DFT results

We ran PBEsol+DMFT on Co4 Ni1 Pt2 Ru1 in R-3m, no. 166 and found that its maximum PM-phase persistent d-shell moment is 1.644 μ_B, its largest instantaneous d-shell magnetic moment is 1.917 μ_B and its quasiparticle mass renormalisation is 5.476.
When FeCo3Pd in Imm2 is calculated with DFT-HSE06 (remark: doubtful: it includes the strain energy of another functional's geometry), the heat of formation is -0.1 eV per atom.
We ran DFT (LDA) on Hf1 S1 Se5 Sn2 in P3m1, no. 156 and found that its CBM effective mass is 0.39 m_0.
When Fe2 Pt2 Rh3 in C2/m, no. 12 is calculated with DFT-r2SCAN (remark: not the ground state), the density ρ is 13.75 g/cm³, the average nearest-neighbour interatomic distance is 2.639 Å, the unit cell dimension a is 8.468 Å, the lattice constant b is 3.835 Å, the c lattice constant is 6.122 Å and the angle between the a and c axes of the conventional cell is 99.95 °.
We ran DFT-HSE06 on B2 K1 O6 Sb1 in R-3, no. 148 and found that its elastic stiffness coefficient c33 is 57.03 GPa, its elastic stiffness coefficient c44 is 19.54 GPa, its Poisson's ratio from the Hill-averaged bulk and shear moduli is 0.245, its longitudinal sound speed in the polycrystalline material is 5.601 km s⁻¹, its polycrystalline transverse sound velocity is 3.256 km s⁻¹ and its Debye temperature from elastic constants is 460.8 K.
When C3 Ti3 V1 in Cmcm, no. 63 is calculated with DFT-PBEsol, the bulk modulus B_0 is 221 GPa.
When La1 Zn2 in Imma, no. 74 (-1.5% (010) biaxial strain) is calculated with DFT-PBEsol, the unit cell dimension a is 4.536 Å, the lattice constant b is 7.614 Å, the c lattice constant is 7.174 Å, the density ρ is 7.230 g/cm³, the average nearest-neighbour interatomic distance is 2.740 Å and the d_min(Zn–first shell) is 2.565 Å. Measurements on La1 Zn2 (Imma) find a = 4.677, b = 7.615, c = 7.749 Å (diffraction, on the paper's own axes).
We ran DFT (LDA) on B2 O6 Pb1 Sr1 in R-3, no. 148 (remark: doubtful: it includes the strain energy of another functional's geometry) and found that its heat of formation is -2.5 eV per atom.
We ran DFT-r2SCAN on LiIn5S4Se4 in P-42m (-2% uniaxial strain along [110]) and found that its unit cell dimension a is 5.637 Å, its c lattice constant is 11.75 Å, its density ρ is 4.560 g/cm³, its average nearest-neighbour interatomic distance is 2.497 Å, its d_min(Li–first shell) is 2.444 Å and its largest Li–ligand distance in the first coordination shell is 2.444 Å.
When S4 Sc1 Zr3 in Pm-3m, no. 221 is calculated with optPBE-vdW, the volume per atom is 18 Å3/atom.
When Fe1 Mo4 Ti5 in P4/mmm, no. 123 is calculated with PET-OMat-S (machine-learned potential), the heat of formation is -0.1 eV per atom.
When Bi-IV in Cmce (-3% uniaxial strain along [010]) is calculated with DFT-HSE06, the near-Fermi-level density of states (DOS, window half-width ≈ 0.2 eV) is 0.493 states/eV per atom and the σ_uniaxial (tensile > 0) is -1.357 GPa.
When Ag1 Br6 Se2 in P-1, no. 2 (at 1 GPa) is calculated with rev-vdW-DF2, the volume per atom is 29 Å3/atom.
We ran DFT-r2SCAN on CuInSn in P42/mmc and found that its unit cell dimension a is 4.490 Å, its c lattice constant is 6.367 Å, its density ρ is 7.688 g/cm³ and its average nearest-neighbour interatomic distance is 2.752 Å.
We ran MACE-MPA-0+D3(BJ) (machine-learned potential) on Al1 Ga7 S8 in P3m1, no. 156 (+2% (0001) biaxial strain) and found that its volume per atom is 23 Å3/atom.
When Cu5 Pt1 Ta1 Ti1 in Pmm2, no. 25 (-2.4% (001) biaxial strain) is calculated with DFT-r2SCAN (remark: doubtful), the energy difference ΔE with respect to the unstrained lattice is 11.57 meV per atom.
When CuAu-type CuInS2 (-1.6% (001) biaxial strain) is calculated with DFT-HSE06, the computed electronic band gap is 1.3 eV. Measurements on unstrained CuInS2 (chalcopyrite, I-42d) find a band gap of 1.53 eV.
When Hf1 S1 in I4_1md, no. 109 is calculated with DFT-HSE06 (remark: doubtful), the computed electronic band gap is 0.4 eV.
When C3 Nb1 Si2 in P3m1, no. 156 (at 6 GPa) is calculated with PBEsol+SOC, the near-Fermi-level density of states (DOS, window half-width ≈ 0.4 eV) is 0.234 states/eV per atom.
We ran MS1 on N2 Se1 Sn4 Te1 in P-6m2, no. 187 (remark: doubtful) and found that its near-Fermi-level density of states (DOS, window half-width ≈ 0.2 eV) is 0.381 states/eV per atom.
We ran vdW-DF-cx on Ge3 Y1 in Cmcm, no. 63 (at 2 GPa) and found that its near-Fermi-level density of states (DOS, window half-width ≈ 0.2 eV) is 0.307 states/eV per atom.
When Br1 Sb1 Se1 in P6_3mc, no. 186 is calculated with HSE06+D3, the computed electronic band gap is 1.5 eV. Measurements on Br1 Sb1 Se1 (Pnma) find a band gap of 1.92 eV (single crystal, photoconductivity spectrum).
When Ba2 O7 P2 in C2/m, no. 12 is calculated with DFT-r2SCAN, the CBM effective mass is 0.55 m_0.
We ran DFT-r2SCAN on Al1 La1 Se3 in Pm-3m, no. 221 and found that its near-Fermi-level density of states (DOS, window half-width ≈ 0.2 eV) is 0.151 states/eV per atom.